Calculations on PdV₅ (Cmmm, #65) (-0.75% uniaxial strain along [001]) with HSE06 yield a volume of 13.2 Å³/atom.
With PBEsol, we obtain for CdCuAgGeSe₃S (P1, #1) a transverse speed of sound in a polycrystal of 1.888 km/s and an elastic Debye temperature of 221.8 K.
With PBEsol, we obtain for CaSiO₂S (P4mm, #99) a computed band gap of 1.10 eV.
Calculations on RhTa₄ (I4/m, #87) with r2SCAN yield a computed band gap of 0.00 eV.
Calculations on GaCuCoTi (F4̄3m, #216) (at 4 GPa) with PBEsol yield a computed band gap of 0.00 eV.
Calculations on ordered Mg₀.₅Cd₀.₅O (R3m, #160) (+3.6% biaxial strain in the (0001) plane) with r2SCAN (remark: doubtful: two programs disagree under PBEsol) yield a lattice thermal conductivity along the c axis at 300 K of 14.54 W/(m K).
With MACE-MPA-0 (machine-learned potential), we obtain for Sr₂Sb₂O₅ (C2/m, #12) a shear modulus (Hill average) of 20.77 GPa, a Young's modulus (Hill average) of 52.49 GPa, a Poisson's ratio (Hill average) of 0.263, a longitudinal speed of sound in a polycrystal of 3.606 km/s, a transverse speed of sound in a polycrystal of 2.044 km/s and an elastic Debye temperature of 255.8 K.
With DD-r2SCANH, we obtain for AlBN₂ (R3m, #160) (+1.5% shear strain between [1-100] and [0001]) a computed smallest direct gap of 5.985 eV.
Calculations on ordered Mo₁.₅W₁.₅Pt (C2, #5) with r2SCAN yield a mean distance from Mo to its 12 nearest neighbours of 2.825 Å and a mean distance from W to its 12 nearest neighbours of 2.826 Å.
Calculations on RbLiNa2SeS (Imm2) with HSE06 yield a computed smallest direct gap of 2.729 eV and a hole mass (harmonic mean over directions) of 0.880 m_e.
With HSEsol, we obtain for ZnIrLa (P6̄m2, #187) (+1.6% uniaxial strain along [1-100]) (remark: without LO-TO splitting) a highest zone-center phonon frequency of 228 cm-1.
With optPBE-vdW, we obtain for SrLaAg2Pb2 (P-3m1) a volume of 29.2 Å³/atom.
With r2SCAN, we obtain for K2BaMo2O8 (R-3m) (-2% uniaxial strain along [1-100]) (remark: without LO-TO splitting) a highest zone-center phonon frequency of 921 cm-1.
Calculations on AsOF (Pna2₁, #33) (+3% uniaxial strain along [001]) with r2SCAN+D3(BJ) (remark: without LO-TO splitting) yield a highest zone-center phonon frequency of 808 cm-1.
Calculations on Tl₂Ba₂O₅ (Ima2, #46) with r2SCAN yield a longest distance from Ba to its first shell of neighbours of 2.979 Å.
With SG4, we obtain for α-IrV (Cmmm, #65) (-1.2% uniaxial strain along [010]) (remark: without LO-TO splitting) a highest zone-center phonon frequency of 335 cm-1.
With AM05, we obtain for AlKRbF₅ (Pmmm, #47) (+3% shear strain between [010] and [100]) a computed smallest direct gap of 6.657 eV.
Calculations on Sn₂Zn₂GeO₈ (C2, #5) with r2SCAN yield a static dielectric constant of 11.8.
Calculations on ordered GaP₀.₇₅Sb₀.₂₅ (P3m1, #156) with GFN1-xTB (tight binding) yield a lowest optical phonon at the zone centre (negative if imaginary) of 31.70 cm⁻¹.
With LDA, we obtain for HgSe (P3₂21, #154) (-1.5% uniaxial strain along [1-100]) a volume of 24.0 Å³/atom. In the lab, unstrained HgSe (F-43m) shows a volume of 28.15 Å³/atom (diffraction).
With PBEsol, we obtain for GaZnSm₂ (P4/mmm, #123) a volume of 23.8 Å³/atom.
Calculations on Cd₂YSbO₆ (R3, #146) (+0.75% shear strain between [0001] and [11-20]) with PBEsol yield an energy relative to the unstrained cell of 0.162 meV/atom and a shear stress of 0.529 GPa.
Calculations on HgMgZnS2Se (Pm) with HSE06 yield a formation energy of -0.89 eV/atom.
Calculations on IBr₃Cl₄ (Pm, #6) with r2SCAN+D3(BJ) yield a bulk modulus of 10 GPa.